First-principles data

## Pd2B [Pnnm], (100)-plane biaxial strain: -3.6%
DFT (PBEsol) results
remark: without LO-TO splitting
highest-frequency Γ mode without LO–TO splitting: 632 cm^-1

## CdZn3S3Te [Cm], uniaxial strain ∥ [100]: -1.5%
PET-OMAD-S (machine-learned potential) results
remark: without LO-TO splitting
highest-frequency Γ mode without LO–TO splitting: 306 cm^-1

## LuRuSn [P4/nmm]
PET-OMat-S (machine-learned potential) results
remark: without LO-TO splitting
highest-frequency Γ mode without LO–TO splitting: 203 cm^-1

## wurtzite SiGe [P63mc], 1 GPa
GFN1-xTB (tight binding) results
remark: without LO-TO splitting
highest-frequency Γ mode without LO–TO splitting: 341 cm^-1
measured: Si0.5Ge0.5 (diamond-type random alloy, Fd-3m): highest zone-centre phonon = 490 cm⁻¹ (film, 300 K, Raman scattering)

## GeSi5 [I-4m2], uniaxial strain ∥ [110]: -3%
DFT (PBEsol) results
remark: without LO-TO splitting
highest-frequency Γ mode without LO–TO splitting: 499 cm^-1

## KRhSe2 [R3m], (0001)-plane biaxial strain: -1.5%
HSE12 results
remark: without LO-TO splitting
highest-frequency Γ mode without LO–TO splitting: 259 cm^-1

## MnGe [P6/mmm]
HISS results
remark: doubtful; without LO-TO splitting
highest-frequency Γ mode without LO–TO splitting: 301 cm^-1

## In2AlGaS6 [P1], on the lattice of In2AlGaSe6
DFT (PBEsol) results
remark: without LO-TO splitting
highest-frequency Γ mode without LO–TO splitting: 465 cm^-1

## LaFeGe3 [I4mm], (001) plane strained biaxially by -2.25%, remaining dimensions unchanged
HSE06 hybrid DFT results
remark: without LO-TO splitting
highest-frequency Γ mode without LO–TO splitting: 334 cm^-1

## Au2InGaO4 [Pmma]
PET-OMat-S (machine-learned potential) results
remark: without LO-TO splitting
highest-frequency Γ mode without LO–TO splitting: 637 cm^-1

## La3As2Sb [P-3m1]
HSE06 hybrid DFT results
remark: without LO-TO splitting
highest-frequency Γ mode without LO–TO splitting: 183 cm^-1

## Ga2Se2Te [I41md]
PBEsol+SOC results
remark: without LO-TO splitting
highest-frequency Γ mode without LO–TO splitting: 282 cm^-1

## HgP2 [P63/mmc], 8 GPa
vdW-DF results
remark: doubtful: it relaxed to a cell whose proportions differ from the given one's by over 8%; without LO-TO splitting
highest-frequency Γ mode without LO–TO splitting: 460 cm^-1

## WAs2 [C2/m], +1% uniaxial strain along [010]
DFT (PBEsol) results
remark: without LO-TO splitting
highest-frequency Γ mode without LO–TO splitting: 295 cm^-1

## Li2Nb2Se3S [P3m1], +1.5% uniaxial strain along [11-20]
r2SCAN meta-GGA results
remark: without LO-TO splitting
highest-frequency Γ mode without LO–TO splitting: 413 cm^-1

## stannite Cu2ZnGeSe4 [I-42m], (001)-plane biaxial strain: +1%
r2SCAN meta-GGA results
remark: without LO-TO splitting
highest-frequency Γ mode without LO–TO splitting: 261 cm^-1

## MnNi7 [Fm-3m], (001) plane strained biaxially by -2.25%, remaining dimensions unchanged
MEAM (force field) results
remark: without LO-TO splitting
highest-frequency Γ mode without LO–TO splitting: 361 cm^-1

## NbInO2 [R-3m], with the lattice vectors of VInO2
MACE-MPA-0 (machine-learned potential) results
remark: without LO-TO splitting
highest-frequency Γ mode without LO–TO splitting: 537 cm^-1

## In4P3Bi [Amm2]
PET-MAD-S 1.6 (machine-learned potential) results
remark: without LO-TO splitting
highest-frequency Γ mode without LO–TO splitting: 305 cm^-1

## AgNCO [Cmcm], +1.6% biaxial strain in the (010) plane
r2SCAN+D3(BJ) results
remark: without LO-TO splitting
highest-frequency Γ mode without LO–TO splitting: 2174 cm^-1

## BaCu2SiS4 [I-42m]
DFT-LDA results
remark: without LO-TO splitting
highest-frequency Γ mode without LO–TO splitting: 522 cm^-1

## delafossite ScCuO2 [R-3m], (11-20)-plane biaxial strain: +0.5%
HSE06 hybrid DFT results
remark: without LO-TO splitting
highest-frequency Γ mode without LO–TO splitting: 692 cm^-1

## BaZnO2 [P3121]
PET-MAD-S 1.6 (machine-learned potential) results
remark: without LO-TO splitting
highest-frequency Γ mode without LO–TO splitting: 636 cm^-1

## Cd3ZnSe4 [R3m], 3 GPa
r2SCAN meta-GGA results
remark: without LO-TO splitting
highest-frequency Γ mode without LO–TO splitting: 237 cm^-1

## ZrCu2Zn [Fm-3m]
vdW-DF-C09 results
remark: without LO-TO splitting
highest-frequency Γ mode without LO–TO splitting: 240 cm^-1

## CaSnTeO6 [P312]
optPBE-vdW results
remark: without LO-TO splitting
highest-frequency Γ mode without LO–TO splitting: 636 cm^-1

## Cd5S3Te2 [I-4m2], -2.25% [001] uniaxial strain, lateral dimensions fixed
HSE06 hybrid DFT results
remark: without LO-TO splitting
highest-frequency Γ mode without LO–TO splitting: 273 cm^-1

## pyrite-type RuTe2, 1 GPa
DFT (PBEsol) results
remark: without LO-TO splitting
highest-frequency Γ mode without LO–TO splitting: 240 cm^-1
measured: RuTe2 (Pa-3) at ambient pressure: highest zone-centre phonon = 247 cm⁻¹ (single crystal, 80 K, far-infrared reflectance peak)

## HfSiO4 [P63mc]
r2SCAN meta-GGA results
remark: without LO-TO splitting
highest-frequency Γ mode without LO–TO splitting: 1145 cm^-1
measured: HfSiO4 (I41/amd): highest zone-centre phonon = 1018 cm⁻¹ (Raman spectroscopy)

## IrPtCuAl [F-43m]
DFT (PBEsol) results
remark: without LO-TO splitting
highest-frequency Γ mode without LO–TO splitting: 305 cm^-1

## CdN6 [C2], uniaxial strain ∥ [100]: +1.2%
DFT (PBEsol) results
remark: without LO-TO splitting
highest-frequency Γ mode without LO–TO splitting: 2172 cm^-1

## Y2CS [R3m]
DFT (PBEsol) results
remark: without LO-TO splitting
highest-frequency Γ mode without LO–TO splitting: 491 cm^-1